Computed values

Crystal  Space group  System  Functional  Remark  Calculated bandgap energy [eV]  experiment
Al2TeSe4  C2/m, no. 12  in the unit cell of Ga2TeSe4  r2SCAN+D3(BJ)  -  1.6  -
Cu3TeF8  C222, no. 21  in the unit cell of Ag3TeF8  r2SCAN-L  -  0.0  -
rokühnite (H4FeO2Cl2)  -  uniaxially strained by +1.5% along [001]  r2SCAN  doubtful: the run may have ended in a false, metastable or unconverged electronic or spin state  0.0  -
Mn-Ni-Al compound Mn2Ni2Al7  C2/m, no. 12  -  r2SCAN  -  0.0  -
Na2ZnSiTe4  I-4  -  PBEsol  doubtful: it relaxed to a cell whose proportions differ from the given one's by over 8%  1.5  -
Ni-Mo-Ag-Cu compound Ni2Mo2AgCu3  P4mm, no. 99  -  r2SCAN  -  0.0  -
Ru-Ti-Ni-Al compound Ru2TiNiAl4  P4mm, no. 99  -  HSE06  -  0.0  -
Mg-Ir-Pb compound MgIr2Pb2  Pmmn, no. 59  -  r2SCAN+rVV10+SOC  -  0.0  -
Cu-Au-Sn compound Cu5Au5Sn2  P2, no. 3  at p = 2.5 GPa  HSE06  -  0.0  -
xenon  P63/mmc, no. 194  at p = 4.5 GPa  HSE06+D3  -  7.7  Xe (Fm-3m) at ambient pressure: band gap 9.33 eV (limit of the j=3/2 exciton series)
tantalum molybdenum oxide (Ta2MoO8)  Cmm2, no. 35  -  LDA  -  1.3  -
Zn2AlSbO6  R3, no. 146  in the unit cell of ScZn2SbO6  HSE06  -  3.1  -
MnSnCl6  P312  on the lattice of MgSnCl6  HSE06  -  2.2  -
calcium carbide (Ca3C)  Cmme, no. 67  -  HSE06  -  0.0  -
NbTaAsP  Cm, no. 8  -  SCAN  -  0.0  -
AlB2-type tungsten diboride  P6/mmm, no. 191  -  HSE06  -  0.0  WB2 (P63/mmc): band gap 0 eV (metallic, no gap)